DFT results

1. Zn2CdMgTe4 [#8]: DFT (r2SCAN) volume 31.5 Å³ per atom
2. Zn6NbTa [#123]: r2SCAN+rVV10 volume 14.6 Å³ per atom
3. TiZrAs2 [#160]: DFT-PBEsol volume 18.4 Å³ per atom
4. Al6N4AsP [Cm]: DFT-PBEsol volume 13.2 Å³ per atom
5. TlHBr2 [#140]: DFT (r2SCAN) volume 28.1 Å³ per atom
6. TaSe4 [#124]: DFT (r2SCAN) volume 22.9 Å³ per atom
7. AgIrLa2 [#166]: SevenNet-0 (machine-learned potential) volume 29.4 Å³ per atom
8. Ni3Co2As2 [#72]: DFT (r2SCAN) volume 11.5 Å³ per atom
9. wurtzite-stannite ZnCu2GeS4: PET-OMAD-S (machine-learned potential) volume 18.2 Å³ per atom
10. CoCr [#51]: DFT-PBEsol volume 10.4 Å³ per atom
11. Al4CoPtRu2 [#123]: DFT-PBEsol volume 13.0 Å³ per atom
12. Ruddlesden–Popper PbCs2Cl2I2: BEEF-vdW volume 47.5 Å³ per atom
13. Ir4Pd5 [I4/mmm]: PET-OMat-S (machine-learned potential) volume 14.8 Å³ per atom
14. tetragonal MgF2: SevenNet-l3i5 (machine-learned potential) volume 11.3 Å³ per atom [expt.: volume = 10.88 Å³/atom (diffraction)]
15. Tl2TeCl2Br4 [#12]: DFT-PBEsol volume 30.7 Å³ per atom
16. Al2TeSe4 [#87]: MS-B86bl volume 28.6 Å³ per atom
17. Sn2CaSr3O8 [#38]: rigid-ion Morse (force field) volume 14.7 Å³ per atom
18. TaTe4I [P-1]: r2SCAN+D3(BJ) volume 32.4 Å³ per atom
19. Pt2Co3Fe2 [#12]: PET-OMat-S (machine-learned potential) volume 11.8 Å³ per atom
20. L12 Rh3Ta: DFT-PBEsol volume 14.2 Å³ per atom [expt.: volume = 14.38 Å³/atom (diffraction)]
21. AuAsTe [#12]: DFT-PBEsol volume 23.7 Å³ per atom
22. Mo5Nb4Ti [#123]: DFT-PBEsol volume 16.1 Å³ per atom
23. NiAs-type NiTe [#194]: HISS volume 17.7 Å³ per atom [expt.: volume = 18.15 Å³/atom (diffraction)]
24. In2S [#157]: SevenNet-0 (machine-learned potential) volume 27.8 Å³ per atom
25. InCuPtHf [#216]: DFT (r2SCAN) volume 17.0 Å³ per atom
26. Pb6AgZnLa10 [#162]: r2SCAN+SOC volume 32.3 Å³ per atom
27. RaAg2SnSe4 [I222]: DFT-PBEsol volume 28.2 Å³ per atom
28. WMoY5S12 [#5]: DFT (r2SCAN) volume 22.8 Å³ per atom
29. Co5Fe [#123]: DFT-PBEsol volume 10.6 Å³ per atom
30. ZnCu2Y [#62]: DFT (r2SCAN) volume 16.6 Å³ per atom
31. GaAlCo6Fe4 [#12]: DFT (r2SCAN) volume 11.4 Å³ per atom
32. Th2N2S [P-3m1]: DFT-PBEsol volume 18.8 Å³ per atom